crystal; space group; system; theory; result; expt.
Ba1 O6 Rh3; Cmcm; -; r2SCAN+rVV10; volume per atom 15 Å3/atom; -
Br1 I3 Rb4; Cmmm; -; the RPA on the volume (on PBEsol's orbitals); RPA equilibrium volume 46.52 Å3/atom; -
As1 Ru4 Ti3; P4/mmm; -; DFT (r2SCAN); net magnetic moment μ 0.0 μB per atom; -
F2 Fe1; Fm-3m; -; DFT (PBE); volume per atom 11 Å3/atom; F2 Fe1 (P42/mnm): volume = 12.16 Å³/atom (diffraction)
Au1 Cl6 Cu1 K2; P-1; -; HSEsol; formation energy -1.2 eV atom⁻¹; -
Ni2 S5; P21; -; DFT (PBE); "density 2.51 g cm⁻³; decomposition energy ΔE_d (compound minus competing phases) 49 meV per atom; energy of cohesion 3.75 eV atom⁻¹"; -
YSc6Rh2; C2/c; -; DFT (PBE); volume per atom 23 Å3/atom; -
Fe2(PO4)(OH); P31m; -; r2SCAN+U; net magnetic moment μ 0.0 μB per atom; -
alpha-LiAlO2; -; -; DFT (PBEsol); "average linear CTE at 300 K from full quasi-harmonic PBEsol calculations 13.8 ×10⁻⁶ K⁻¹; degree of compensation of positive thermal expansion by NTE modes at T = 300 K, calculated with PBEsol 0.0 %"; LiAlO2 (phase not stated): linear thermal expansion coefficient = 12.4 10⁻⁶/K (298 to 1273 K)
Cs2Li2SnSe4; Ibam; -; DFT (PBE); net magnetic moment μ 0.0 μB per atom; -
Co1 Cu1 La2 O6; R-3; -; DFT (r2SCAN); volume per atom 11 Å3/atom; -
LaMnO3; Pnma; double counting: following, kelvin: 600; PBEsol+DMFT at 600 K, paramagnetic; "E_g (DMFT, paramagnetic) 0.0 eV; maximum persistent local magnetic moment along one axis in the paramagnetic state (DMFT) 3.9 μB; largest DMFT instantaneous on-site magnetic moment (z component) 4.01 μB"; LaMnO3 (perovskite, Pnma): band gap = 1.1 eV
YScO3; R-3; -; DFT (PBE); formation energy -3.5 eV atom⁻¹; -
Mn1 O2 Sr1; P63mc; -; DFT (r2SCAN); "magnetization allowing for noncollinear spins 0.00 T; m_net per magnetic atom (spins free to rotate) 0.00 μB"; -
Ni2In-type MnNiGe; -; -; DFT (r2SCAN); "rigidity modulus 67 GPa; elastic modulus 173 GPa"; -
monoclinic Dy2O3; C2/m; gap: HSE06, wavelength: 589, thickness: 500; an independent-particle absorption spectrum (PBE, shifted to HSE06's gap); constringence 46.1; -